Simulation summary

Al2Ga2SSe5 (Cm) by rev-vdW-DF2 (remark: doubtful) -> electron effective mass 0.32 electron masses
tetragonal Ga2CuMn (P4/mmm) by DFT (PBEsol) -> volume 12.9 Å³ per atom
cubic V4N (Pm-3m), (110) biaxial strain, ε = -1% by r2SCAN+rVV10 -> volume 11.9 Å³ per atom
cubic AlFeRu2 (Fm-3m), (110) biaxial strain, ε = -0.8% by TM (remark: not the ground state) -> magnetic moment 0.77 μB per atom
monoclinic C6H4BCl3N2Se (C2/m) by r2SCAN+D3(BJ) -> lowest optical phonon at the zone centre (negative if imaginary) 51.89 cm⁻¹
monoclinic C28H22O2S4 (P21/c), at 3 GPa by r2SCAN+D3(BJ) (remark: without LO-TO splitting) -> highest zone-center phonon 3263 cm⁻¹
monoclinic C4H5ClN2O4 (P21/c) by HSE06+D3 -> volume 10.2 Å³ per atom; vs measured: volume = 10.63 Å³/atom (294 K, diffraction)
rhombohedral Rh3CuCa2 (R-3m) by PET-OMat-S (machine-learned potential) -> volume 17.7 Å³ per atom
trigonal ordered GaTe0.5S0.5 (P-3m1), [1-100] axis strained uniaxially by -0.8% by r2SCAN+D3(BJ) -> theoretical smallest direct gap 0.226 eV
rhombohedral Sc2SbSe (R-3m) by DFT (r2SCAN) -> volume 22.8 Å³ per atom
cubic TiSc4Te3 (Pm-3m) by hybrid DFT (HSE06) -> density of states within about 0.2 eV of the Fermi level 0.634 states/eV per atom, spin polarisation near the Fermi level -4.24 %
tetragonal ZnRh2Hf2 (P4/mbm) by PET-OMat-S (machine-learned potential) -> lowest optical phonon at the zone centre (negative if imaginary) -84.28 cm⁻¹
CdI2-type platinum(IV) selenide by BLYP -> reflectance at 589 nm 58.23 %, refractive index at 589 nm 3.851, extinction coefficient at 589 nm 3.654, refractive index at 193 nm 1.627, extinction coefficient at 193 nm 1.748
Ca6Fe2O (Fm-3m) by DFT (PBEsol) -> formation energy -0.19 eV per atom
Hf2Mn (I4/mmm), on the lattice of Ta2Mn by rMS-RPBEl -> theoretical band gap 0.00 eV
orthorhombic Ti4CN (Cmmm) by TM -> volume 12.7 Å³ per atom